## Zr3PO (R-3)
r2SCAN results
D(E) averaged from about 0.2 eV below to about 0.2 eV above EF: 0.360 states/eV per atom

## Ti3RuZn2 (P4/mmm), uniaxial ε_[001] = +3%, ε⊥ = 0
MACE-MPA-0 (machine-learned potential) results
E_strained − E_unstrained: 6.768 meV atom⁻¹
stress along the uniaxial loading direction (positive for tension): 4.527 GPa

## MoWO6 (P4mm), (001) biaxial strain, ε = -2%
PBEsol results
E_strained − E_unstrained: 14.91 meV atom⁻¹
⟨σ∥⟩ (tension positive): -8.165 GPa

## Mg8SSe7 (P3m1), ε_biax = -4.5% in the (0001) plane, all other strains zero
PBEsol results
hole effective mass (harmonic mean over directions): 0.711 m0
E_strained − E_unstrained: 40.21 meV atom⁻¹
⟨σ∥⟩ (tension positive): -6.032 GPa

## Pt7Pd2 (P-31m)
optPBE-vdW results
D(E) averaged from about 0.2 eV below to about 0.2 eV above EF: 1.872 states/eV per atom

## disodium oxide (Na2O) (Fd-3m), (111) biaxial strain, ε = -2%
HSE06 results
theoretical energy band gap: 2.29 eV

## MnFe4Pt3 (Pm)
PBEsol results
D(E) averaged from about 0.4 eV below to about 0.4 eV above EF: 0.982 states/eV per atom
largest local magnetic moment (spin contribution): 2.846 μB

## antimony tritelluride (Sb2Te3) (R-3c)
r2SCAN results
remark: doubtful: the cells may differ in a second way, such as a distortion that only some of them made, so their differences needn't come from the stated change
shortest Sb–X distance (X in the first shell): 3.021 Å

## Ti3Pt3Ge2Si (Imm2), +1.6% biaxial strain in the (001) plane
HLE17 results
electron effective mass: 0.50 m0

## PtS2F2 (C2/m), on the lattice of NiS2F2
r2SCAN+rVV10 results
mean nearest-neighbor separation: 1.960 Å
average nearest-neighbor distance at the 4-coordinate Pt site: 2.018 Å

## LiNbO3-type MgTiO3 (R3c), +1% biaxial strain in the (0001) plane
r2SCAN+rVV10 results
hole effective mass (harmonic mean over directions): 2.092 m0
E_strained − E_unstrained: 2.481 meV atom⁻¹
⟨σ∥⟩ (tension positive): 3.887 GPa

## ZrNbGaC (P3m1)
vdW-DF-cx results
D(E) averaged from about 0.4 eV below to about 0.4 eV above EF: 0.360 states/eV per atom

## 4Hb-TaSe2 (P63/mmc), -2.4% uniaxial strain along [11-20], other dimensions held
MS0 results
D(E) averaged from about 0.4 eV below to about 0.4 eV above EF: 0.517 states/eV per atom

## VCrFe4Pt18 (I4/mmm), (001) biaxial strain, ε = -1.6%
PET-OMat-S (machine-learned potential) results
remark: not the ground state
volume: 14.7 Å³/atom

## wurtz-stannite Cu2FeSiS4, spin spiral with a rotation angle of 90°
PBEsol results
largest local magnetic moment (spin contribution): 3.027 μB
measured: Cu2FeSiS4 (Pmn21): ordered moment 2.9 μB (for Fe, give or take 0.1, at 2 K, by neutron diffraction, on a powder)

## BeZnSe2 (Cm), +1.6% [010] uniaxial strain
MS2 results
theoretical energy band gap: 2.87 eV

## Rb2PbHfSe4 (P2/m)
r2SCAN results
hole effective mass (harmonic mean over directions): 0.388 m0
G_Hill: 23.00 GPa
VRH Young's modulus: 57.42 GPa
VRH Poisson's ratio: 0.248
vL (polycrystal): 3.400 km s⁻¹

## thiourea (CH4N2S) (P4/nmm)
HSE06+D3(BJ) results
theoretical min. direct gap: 5.305 eV

## PSnF7 (P-1)
LDA results
volume: 11.5 Å³/atom

## RuO4 (C2/c), +2% biaxial strain in the (001) plane
r2SCAN+D3(BJ) results
volume: 15.0 Å³/atom

## double perovskite NaLa2TaO6, +1.5% [010]/[001] shear strain
HSE06 results
mean nearest-neighbor separation: 2.097 Å
shortest O–X distance (X in the first shell): 1.976 Å
longest O–X distance (X = first-shell neighbor): 2.001 Å

## C13H9BrN2O2Te (P2_1/c)
HSE06+D3 results
theoretical min. direct gap: 2.251 eV

## NiCo6Ag (P4/mmm), pressure: 9 GPa
PBEsol results
D(E) averaged from about 0.2 eV below to about 0.2 eV above EF: 1.122 states/eV per atom
electron spin polarization in an energy window around EF: -73.88 %
largest local magnetic moment (spin contribution): 1.677 μB

## Fe2Pd3Ni3 (Pm), +1.5% biaxial strain in the (001) plane, other dimensions held
AM05 results
D(E) averaged from about 0.2 eV below to about 0.2 eV above EF: 1.090 states/eV per atom
electron spin polarization in an energy window around EF: -67.59 %
largest local magnetic moment (spin contribution): 2.842 μB